Formula & Space group & System & experiment & Method & Remark & Result \\
\hline
Au4Ga4Se6TeS & Amm2 & - & - & PBEsol & - & mean electron effective mass 0.47 m_e \\
tetragonal HSe & P4$_{1}$2$_{1}$2, #92 & - & - & rev-vdW-DF2 & - & volume 17.9 Å³/atom \\
orthorhombic SbFeCTe & Pmn2$_{1}$, #31 & at the lattice parameters of RuFeCTe & - & PBEsol & - & density of states within about 0.2 eV of the Fermi level 0.492 states/eV per atom; largest spin moment on one atom 0.280 μB \\
LiCaP & P-62m & +1% biaxial strain in the (0001) plane & - & PBEsol & doubtful & static dielectric constant 16.4 \\
trigonal Ga$_{5}$AlP$_{6}$ & P3m1, #156 & - & - & HSE06@PBE & - & calculated band gap 2.29 eV \\
tetragonal Sn$_{2}$Al & I4/mmm, #139 & at the lattice parameters of In$_{2}$Al & - & optB88-vdW & - & calculated band gap 0.00 eV \\
orthorhombic tantala (Ta$_{2}$O$_{5}$) & Cmmm, #65 & biaxially strained by +3% in the (001) plane & unstrained Ta2O5 (Pmmm): volume 12.73 Å³/atom (diffraction) & PBE & - & volume 15.0 Å³/atom \\
hexagonal AlB$_{2}$N$_{3}$ & P6$_{3}$mc, #186 & (0001) biaxial strain, ε$_{∥}$ = +1%, ε$_{⊥}$ = 0 & - & LDA & - & lowest optical phonon at the zone centre (negative if imaginary) 124.7 cm⁻¹; mean electronic relative permittivity 4.840 \\